{"formula": "MgCr4Se8", "sg": "#160", "xc": "MACE-MPA-0 (machine-learned potential)", "remark": "doubtful", "average volume per atom [Å3/atom]": 21.8}
{"formula": "SnWSe4", "sg": "#10", "xc": "optB88-vdW", "average volume per atom [Å3/atom]": 25.2}
{"formula": "Pb2TiHfO6", "sg": "Amm2", "xc": "HSE03", "computed band gap [eV]": 3.15}
{"formula": "MnCl2", "sg": "C2/m", "case": "-3.6% biaxial strain in the (001) plane", "xc": "rVV10", "unit-cell edge length a [Å]": 6.153, "b-axis lattice constant [Å]": 3.561, "unit-cell parameter c [Å]": 6.287, "ρ [g/cc]": 3.211, "average nearest-neighbour interatomic distance [Å]": 2.520, "shortest Cl–neighbor distance in the first coordination shell [Å]": 2.520, "lab value": "unstrained MnCl2 (R-3m): density = 3 g/cm³ (298 K, X-ray lattice constants)"}
{"formula": "PtAg4", "sg": "#71", "xc": "EAM (force field)", "remark": "without LO-TO splitting", "highest optical phonon frequency at Γ [1/cm]": 182}
{"formula": "NiAs-type chromium monoantimonide", "sg": "#194", "xc": "DFT (r2SCAN)", "magnetic moment [μB/atom]": 1.54}
{"formula": "CsCl-type LaZn", "sg": "#221", "xc": "DFT (PBEsol)", "computed band gap [eV]": 0.00, "lab value": "band gap = 0 eV (B2, a metal, no gap)"}
{"formula": "InP (indium monophosphide)", "sg": "#166", "xc": "GFN1-xTB (tight binding)", "polycrystalline shear modulus in the Voigt-Reuss-Hill approximation [GPa]": 18.62, "Hill-averaged Young's modulus [GPa]": 49.73, "elastic stiffness constant C11 [GPa]": 66.71, "elastic stiffness constant C12 [GPa]": 34.68, "elastic stiffness constant C13 [GPa]": 36.70, "elastic stiffness constant C33 [GPa]": 120.3, "lab value": "InP (F-43m): shear modulus = 34.3 GPa (isotropic average of measured elastic constants), Young's modulus = 89 GPa"}
{"formula": "tetragonal hafnium(IV) oxide", "case": "-3.6% biaxial strain in (001), no Poisson relaxation", "xc": "HSE06@PBE", "computed band gap [eV]": 6.31, "lab value": "unstrained HfO2 (monoclinic, P21/c): band gap = 5.7 eV"}
{"formula": "W3Ag", "sg": "#10", "case": "under biaxial strain of +1% in the (001) plane", "xc": "DFT (PBE)", "average volume per atom [Å3/atom]": 16.6}
{"formula": "SrCl2 (strontium dichloride)", "sg": "#58", "case": "with the lattice vectors of CaCl2", "xc": "GW (G₀W₀@PBE)", "computed minimum direct energy gap [eV]": 8.117, "lab value": "unstrained SrCl2 (Fm-3m): band gap = 7.5 eV (Cl K and L2)"}
{"formula": "TaNbN2", "sg": "#25", "case": "under biaxial strain of +1% in the (010) plane", "xc": "DFT (PBE)", "unit-cell edge length a [Å]": 2.920, "b-axis lattice constant [Å]": 2.941, "unit-cell parameter c [Å]": 5.171, "ρ [g/cc]": 11.29, "average nearest-neighbour interatomic distance [Å]": 2.242, "shortest Nb–neighbor distance in the first coordination shell [Å]": 2.250}
{"formula": "Ni2GaSb", "sg": "Pmn21", "case": "+1.2% biaxial strain in the (001) plane", "xc": "PET-MAD-S 1.6 (machine-learned potential)", "average volume per atom [Å3/atom]": 15.0}
{"formula": "Ho3CrB7", "sg": "#63", "xc": "DFT (PBE)", "unit-cell edge length a [Å]": 3.427, "b-axis lattice constant [Å]": 15.75, "unit-cell parameter c [Å]": 9.315, "lab value": "a = 3.422, b = 15.714, c = 9.303 Å (diffraction, on the paper's own axes)"}
{"formula": "Li2HCl", "sg": "R-3m", "case": "+1% uniaxial strain along [1-100]", "xc": "PBE0@PBE", "computed minimum direct energy gap [eV]": 5.734}
{"formula": "Ga2PAs", "sg": "#156", "case": "under biaxial strain of +3% in the (0001) plane", "xc": "GLLB-SC", "computed band gap [eV]": 1.19, "lab value": "unstrained Ga2PAs (alloy, F-43m): band gap = 2.0 eV (300 K)"}